Task: estimate the DFT-HSE06 result for Na5I4Cl (I4/mmm).
Answer: calculated band gap 4.78 eV

Q: What does DFT-r2SCAN give for LaAl11 (I41/amd)?
A: The calculated band gap is 0.00 eV.

Q: What does DFT-r2SCAN give for NiRuAl2 (P4/mmm)?
A: The calculated band gap is 0.00 eV.

Q: What does DFT-HSE06 give for RaRu2O6 (P-31m)?
A: The calculated band gap is 2.17 eV.

Task: estimate the DFT-HSE06 result for RaAgTeF (P4/nmm).
Answer: calculated band gap 2.21 eV

Q: What does DFT-r2SCAN give for Ca2MgAu3Ge4 (P-4m2)?
A: The calculated band gap is 0.00 eV.

Task: estimate the DFT-HSE06 result for Rh2Se3 (P-31c).
Answer: calculated band gap 0.00 eV

Task: estimate the DFT-HSE06 result for WMo2Te6 (P-6m2).
Answer: calculated band gap 1.24 eV

Task: estimate the DFT-HSE06 result for jeppeite (potassium hexatitanate) (C2/m).
Answer: calculated band gap 4.50 eV
Experiment gives it a band gap of 3.5 eV (powder).

Q: What does DFT-HSE06 give for CoTiV4O12 (C2)?
A: The calculated band gap is 2.47 eV.

Q: What does DFT-HSE06 give for Rb3TbSb2Te6 (C2/m) (remark: 4f levels left out)?
A: The calculated band gap is 1.88 eV.

Q: What does DFT-HSE06 give for Sr2Hf7O16 (R-3)?
A: The calculated band gap is 6.14 eV.

Q: What does DFT-HSE06 give for CaEu(CN2)Cl2 (Cm)?
A: The calculated band gap is 3.39 eV.

Q: What does DFT-r2SCAN give for Mg3Ga6Al (Immm)?
A: The calculated band gap is 0.00 eV.

Q: What does r²SCAN+U give for lanthanum manganite (P4/mbm)?
A: The calculated band gap is 0.00 eV.
Experimentally, LaMnO3 (orthorhombic perovskite, Pnma) has a band gap of 1.3 eV.

Task: estimate the DFT-HSE06 result for Cs2MnI6 (Fm-3m).
Answer: calculated band gap 0.00 eV

Task: estimate the DFT-r2SCAN result for BaAu2In (P63/mmc).
Answer: calculated band gap 0.00 eV

Task: estimate the DFT-HSE06 result for C3H5N9O3 (P21).
Answer: calculated band gap 4.77 eV

Q: What does DFT-HSE06 give for WMoSe2S2 (P-6m2)?
A: The calculated band gap is 1.26 eV.
Measurements on WMoSe2S2 (alloy, P63/mmc) find an optical gap of 1.74 eV (nanostructure, UV-Vis absorbance).

Q: What does GW (G0W0@r²SCAN) give for orthorhombic Y2TiO5 (Pnma)?
A: The calculated band gap is 5.78 eV.

Q: What does DFT-HSE06 give for CsAm(SO4)2 (P-3)?
A: The calculated band gap is 3.51 eV.

Q: What does DFT-HSE06 give for Tl3NbSe2S2 (Fmm2)?
A: The calculated band gap is 2.32 eV.

Q: What does DFT-HSE06 give for CsAtCl6 (R-3m)?
A: The calculated band gap is 3.46 eV.

Task: estimate the DFT-r2SCAN result for CuZn7 (P-6m2).
Answer: calculated band gap 0.00 eV

Q: What does DFT-HSE06 give for AgGaSn3 (C2/m)?
A: The calculated band gap is 0.00 eV.

Q: What does DFT-r2SCAN give for La2Zn4InGa3 (P-4m2)?
A: The calculated band gap is 0.00 eV.

Q: What does DFT-HSE06 give for CsBiSeS (R3m)?
A: The calculated band gap is 1.80 eV.

Task: estimate the DFT-HSE06 result for Sr2GeAsP (P21/m).
Answer: calculated band gap 0.00 eV

Q: What does DFT-HSE06 give for K2PtCl6-type thallium zirconium chloride?
A: The calculated band gap is 4.52 eV.

Q: What does DFT-HSE06 give for C18H8BrClF2O3 (P-1)?
A: The calculated band gap is 2.89 eV.

Task: estimate the DFT-r2SCAN result for CuAuF6 (P21/c).
Answer: calculated band gap 0.25 eV

Task: estimate the DFT-r2SCAN result for NbNiAu (P-6m2).
Answer: calculated band gap 0.00 eV